First-principles data

TiCu in R-3m / PBEsol / volume: 13.8 Å³ per atom [measured: TiCu (P4/mmm): volume 14.08 Å³/atom (diffraction)]
ZnSe, biaxially strained by -1.5% in the (001) plane / PET-MAD-S 1.6 (machine-learned potential) / strain energy Es: 2.611 meV/atom / average of the two in-plane principal stresses (tension taken as positive): -1.260 GPa
CdZn5S4Se2 in P3m1, uniaxial strain ∥ [1-100]: +0.8% / Stillinger-Weber (force field) / strain energy Es: 0.395 meV/atom / uniaxial stress (+ tensile, − compressive): 0.741 GPa
TlNa2 in P6/mmm / PBEsol (remark: doubtful) / mean density of states in a window of roughly ±0.2 eV centred on EF: 0.482 states/eV per atom / mean Fermi velocity ⟨vF⟩: 5.233 10⁵ m/s